Computed values

compound; space group; case; functional; remark; result; lab value
CuBiCl4; -; sheet; HSE06; -; theoretical band gap 2.32 eV; -
MoSe₃TeW; P3m1, #156; uniaxial strain ε = -4.5% along [11̄00]; PBE+D3(BJ); -; mean transverse strain 0.860 %; -
O₂Ru; P4₂/mnm, #136; -; PBEsol; -; resistivity times mean free path, ρλ (along c) 11.13 10⁻¹⁶ Ω m²; -
CuH₂KO₂; C2, #5; -; PBEsol; -; "lattice constant a 7.234 Å; lattice constant c 3.973 Å; density 2.748 g/cm³; mean distance to the nearest neighbour 1.401 Å; β of the conventional cell 107.6 °"; -
MoTl₆; Fm3̄m, #225; -; RPBE; -; theoretical band gap 0.00 eV; -
B₂Co₂MnNi; Cm, #8; -; PET-OMat-S (machine-learned potential); without LO-TO splitting; highest zone-center phonon 531 cm⁻¹; -
CaIrO3; Cmcm; at 16 GPa; r²SCAN; doubtful; magnetic moment 0.20 μB per atom; CaIrO3 (Cmcm) at ambient pressure: saturation moment per atom 0.008 μB (polycrystal, 5 K, SQUID magnetometry)
PtS₄Sn; -; nanosheet; PBEsol; -; ionization energy 6.07 eV; -